First-principles data

[PBEsol] Al₃Nb₂Pt (Cmmm), +2% (001) biaxial strain, out-of-plane dimension fixed (remark: without LO-TO splitting): top zone-centre optical mode = 324 cm⁻¹
[PBEsol] TiRuFeGe (F-43m), -1.5% uniaxial strain along [001] (remark: without LO-TO splitting): top zone-centre optical mode = 283 cm⁻¹
[r2SCAN] K2HfF4BrCl (Cm), at 3 GPa (remark: without LO-TO splitting): top zone-centre optical mode = 586 cm⁻¹
[HSE06+D3(BJ)] InPbS₃ (P3̄1m) (remark: without LO-TO splitting): top zone-centre optical mode = 343 cm⁻¹
[HSE06] BaBrPtSr (P2₁/m), keeping the BaSrPtI lattice (remark: without LO-TO splitting): top zone-centre optical mode = 127 cm⁻¹
[r2SCAN] Cu2ZnSiS4 (Pmn21), +0.75% uniaxial strain along [001] (remark: without LO-TO splitting): top zone-centre optical mode = 515 cm⁻¹
[PBEsol] O₃ScY (R3̄) (remark: without LO-TO splitting): top zone-centre optical mode = 610 cm⁻¹
[HSE06] BrNa₂O₆Sc (R3̄), keeping the Na₂ScO₆I lattice (remark: without LO-TO splitting): top zone-centre optical mode = 744 cm⁻¹
[PET-MAD-S 1.6 (machine-learned potential)] Cl₅Fr₂OW (I4mm), under 2 GPa (remark: without LO-TO splitting): top zone-centre optical mode = 958 cm⁻¹
[r2SCAN] Ge5SSe2Te2 (R3m) (remark: without LO-TO splitting): top zone-centre optical mode = 244 cm⁻¹
[PBEsol] GaNbO₄ (gallium niobate) (C2/m) (remark: without LO-TO splitting): top zone-centre optical mode = 904 cm⁻¹
[r2SCAN] CsNbCl₆ (cesium hexachloroniobate(V)) (R3̄), under 6 GPa (remark: without LO-TO splitting): top zone-centre optical mode = 390 cm⁻¹
[r2SCAN] inverse Heusler FeGaMn₂ (F4̄3m), (001) in-plane biaxial strain of -1% (remark: without LO-TO splitting): top zone-centre optical mode = 284 cm⁻¹
[PBEsol] Li2CO3 (P63/mcm) (remark: without LO-TO splitting): top zone-centre optical mode = 1412 cm⁻¹ [experiment: Li2CO3 (C2/c): highest zone-centre phonon = 1468 cm⁻¹ (powder, ATR infrared spectroscopy)]
[PET-MAD-S 1.6 (machine-learned potential)] Au₂HfTi (P4mm) (remark: without LO-TO splitting): top zone-centre optical mode = 241 cm⁻¹
[PET-OMat-S+D3(BJ) (machine-learned potential)] Ca₂SrTe₃ (P3̄m1) (remark: without LO-TO splitting): top zone-centre optical mode = 219 cm⁻¹
[SevenNet-l3i5 (machine-learned potential)] Cd₇S₄Se₂Te (Cm) (remark: without LO-TO splitting): top zone-centre optical mode = 265 cm⁻¹
[MACE-MPA-0 (machine-learned potential)] Ni₃Pb (P6₃/mmc) (remark: without LO-TO splitting): top zone-centre optical mode = 206 cm⁻¹
[PBEsol] BaBi₂Mg₂ (I4/mmm) (remark: without LO-TO splitting): top zone-centre optical mode = 238 cm⁻¹
[HISS] Co2Al2Ge (P-3m1) (remark: without LO-TO splitting): top zone-centre optical mode = 390 cm⁻¹
[HSE06] AsBGa₃N₃ (P3m1) (remark: without LO-TO splitting): top zone-centre optical mode = 904 cm⁻¹
[MACE-MPA-0 (machine-learned potential)] AsKNaRb (F4̄3m) (remark: without LO-TO splitting): top zone-centre optical mode = 143 cm⁻¹
[MACE-MPA-0 (machine-learned potential)] CoNiAl5 (Cm) (remark: without LO-TO splitting): top zone-centre optical mode = 383 cm⁻¹
[PET-OMat-S (machine-learned potential)] BaP₂Zr (R3̄m) (remark: without LO-TO splitting): top zone-centre optical mode = 305 cm⁻¹
[r2SCAN] CoNb₁₀Rh (C2/m), (100) in-plane biaxial strain of +3% (remark: without LO-TO splitting): top zone-centre optical mode = 243 cm⁻¹
[Stillinger-Weber (force field)] CdS₄Se₂Zn₅ (P3m1) (remark: without LO-TO splitting): top zone-centre optical mode = 458 cm⁻¹
[PET-OMAD-S (machine-learned potential)] CuMgSr (P4/nmm) (remark: without LO-TO splitting): top zone-centre optical mode = 251 cm⁻¹
[PET-OMAD-S (machine-learned potential)] CsCl-type CsI (Pm-3m) (remark: without LO-TO splitting): top zone-centre optical mode = 54 cm⁻¹ [experiment: highest zone-centre phonon = 63.7 cm⁻¹ (give or take 1.7)]
[PBEsol+D3(BJ)] beta-gallium nitride, +4.5% shear, axes [110] and [001] (remark: without LO-TO splitting): top zone-centre optical mode = 561 cm⁻¹ [experiment: unstrained GaN (F-43m): highest zone-centre phonon = 552 cm⁻¹]
[r2SCAN] stannite Cu₂GeHgS₄ (I4̄2m), +1.12% shear, axes [001] and [110] (remark: without LO-TO splitting): top zone-centre optical mode = 373 cm⁻¹
[HSE06] CuRhTe₄ (P2/m), under 4 GPa (remark: without LO-TO splitting): top zone-centre optical mode = 238 cm⁻¹
[HSE06] AuIn₂Pd (P4/mmm), under 5 GPa (remark: without LO-TO splitting): top zone-centre optical mode = 162 cm⁻¹